r2SCAN meta-GGA gives Ir2Pt2Cu3 in P-1 a volume of 13.6 Å³ per atom.
r2SCAN meta-GGA gives substitutional Au on the Al site in γ′-AlCu3 (1/8 substitution) a substitution energy of 0.81 eV.
DFT-LDA predicts that a (001) slab of monoclinic Pb2SO4F2 in No. 15 (8.2-Å-thick slab) has a theoretical band gap of 3.74 eV.
OFR2 gives substitutional Ge on the Ti site in Ni3Sn-type InTi3 (1/18 substitution) a density of states within about 0.4 eV of the Fermi level of 1.194 states/eV per atom.
DFT (PBEsol) gives a (100) slab of tetragonal InAg2Au in No. 139 (6.1-Å-thick slab) a surface energy of 1.04 J/m².
TASK predicts that a neutral Bi-on-Te antisite (3-fold site) in a sheet of Bi2Sb2Se3Te3 (20-atom cell) (remark: doubtful) has an electron affinity of 4.71 eV.
BEEF-vdW gives a (11-20) slab of trigonal Zn2CaSrSi2 in No. 164 (10.5-Å-thick slab) (remark: doubtful: it includes the strain energy of another functional's geometry) a surface energy of 1.05 J/m².
Experimentally, Au (Fm-3m) has a work function of 5.1 eV (approximate value). r²SCAN+SOC predicts that a (0001) slab of rhombohedral gold (Au) in No. 166 (4.8-Å-thick slab) (remark: doubtful) has a work function of 5.57 eV.
DFT (PBEsol) predicts that a (11-20) slab of rhombohedral Al4InN2P3 in No. 160 (5.5-Å-thick slab) has an ionization potential of 5.28 eV.
r2SCAN meta-GGA gives monoclinic BiLaCs2Se4 in No. 10 a hole mass (harmonic mean over directions) of 0.577 m_e, a shear modulus (Hill average) of 18.88 GPa, a Young's modulus (Hill average) of 47.85 GPa, a Poisson's ratio (Hill average) of 0.268, a longitudinal speed of sound in a polycrystal of 3.304 km/s and a transverse speed of sound in a polycrystal of 1.861 km/s.
MS2 predicts that monoclinic VZrO4F in No. 12 has a theoretical band gap of 3.05 eV.
BEEF-vdW predicts that a 2D slab of monoclinic RhPoBr in No. 12 (layer count 2) has an ionization potential of 5.26 eV.
When Fe3Si (Fm-3m) is measured, the ordered moment is 1.2 μB (for Fe). HISS predicts that hexagonal triiron silicide (Fe3Si) in No. 194 has a density of states within about 0.4 eV of the Fermi level of 0.290 states/eV per atom, a spin polarisation near the Fermi level of -21.20 % and a largest spin moment on one atom of 3.088 μB.
HSE12 predicts that substitutional Bi on the Sb site (10-fold site) in triclinic Ni5Sb2 in No. 2 (1/8 substitution) has a density of states within about 0.4 eV of the Fermi level of 0.386 states/eV per atom.
r2SCAN meta-GGA gives a (100) slab of tetragonal Co2LaB2 in No. 139 (7.1-Å-thick slab) a mean distance to the nearest neighbour of 2.122 Å, a distance between the film's outermost nuclei of 5.565 Å and a shortest distance between two atoms of 1.896 Å.
HISS gives the (110) surface of Ba3Zn4Ge2 in C2/m (12.4 Å film) a density of states within about 0.2 eV of the Fermi level of 0.431 states/eV per atom.